Computed values

zinc-blende ZnSe in F-43m by PET-MAD-S 1.6 (machine-learned potential) => mean atomic volume 23 Å^3/atom [experiment: volume 22.76 Å³/atom (diffraction)]
WTiSi2 in Pmc2_1, +3% equibiaxial strain in (001) by PET-OMat-S (machine-learned potential) => mean atomic volume 15 Å^3/atom